LaAgGa₂Al [I-4m2] by HSE06 => formation energy per atom -0.59 eV/atom
In₅AlP₄As₂ [P3m1] by DD-RSH-CAM => computed energy gap 1.25 eV
ZrRuAuZn [Pmmm], on the lattice of ZrRuRhZn by HSE06 => electronic DOS in a window of about ±0.2 eV centered on the Fermi energy 0.562 states/eV per atom, average Fermi velocity 3.959 10⁵ m/s
CuAlCl₄ [C2] by r²SCAN+D3(BJ) => cell volume per atom 23.5 A^3/atom [measured: CuAlCl4 (Pna21): volume = 25.06 Å³/atom (293 K, diffraction)]
MoCo₄Al₃ [P4/mmm] by HSE06 => elastic modulus C13 57.95 GPa, elastic modulus C33 212.7 GPa, elastic modulus C44 117.1 GPa, maximum site-projected spin moment 1.219 μ_B, Poisson's ratio ν_H in the Hill approximation 0.144, longitudinal sound velocity v_l (polycrystalline) 5.870 km s⁻¹
CaH₂ [P4₂/mnm] by r2SCAN => energy relative to the Pnma phase 123.3 meV per atom
Sc₄SSeTe₄ [Pm] by HISS => computed energy gap 1.55 eV
Nb₂MoZn [P4/mmm] by PBEsol (remark: doubtful) => average Fermi velocity 4.022 10⁵ m/s
CrZnAl2 [I-4m2], on the lattice of WZnAl2 by HSE06 => computed energy gap 0.00 eV
Cs₃CuF₆ [P-1] by r²SCAN+D3(BJ)-ATM => net magnetization 0.20 Bohr magnetons per atom
rock-salt InN [Fm-3m], +6.75% shear strain between [110] and [001] by GFN1-xTB (tight binding) => E_strain 10.31 meV per atom, shear stress τ 3.410 GPa
Cd₂Zn₄SeS₅ [P1], +1% uniaxial strain along [001] by PBEsol => lowest zone-centre optic mode frequency (negative when imaginary) 50.58 cm^-1, average high-frequency dielectric constant 6.447, n_∞ (orientational average) 2.539
NiNbAl₂ [P4/mmm] by PET-OMAD-S (machine-learned potential) => isotropic shear modulus μ (Hill approximation) 78.40 GPa, Young's modulus (Voigt–Reuss–Hill average) 201.2 GPa, elastic modulus C11 237.2 GPa, elastic modulus C12 107.4 GPa, elastic modulus C13 114.3 GPa, elastic modulus C33 243.6 GPa
Li₆NCl₃ [P-3m1] by PBEsol => reciprocal of the direction-averaged inverse hole effective mass 1.142 m₀, isotropic shear modulus μ (Hill approximation) 27.61 GPa, Young's modulus (Voigt–Reuss–Hill average) 66.96 GPa, elastic modulus C11 82.23 GPa, elastic modulus C12 23.28 GPa
HfSn₂Te₆ [P-3m1] by vdW-DF3-opt2 => lowest zone-centre optic mode frequency (negative when imaginary) 14.03 cm^-1
Be₂SnGeAs₄ [I-4], +2% biaxial strain in the (001) plane by r2SCAN => cell volume per atom 21.5 A^3/atom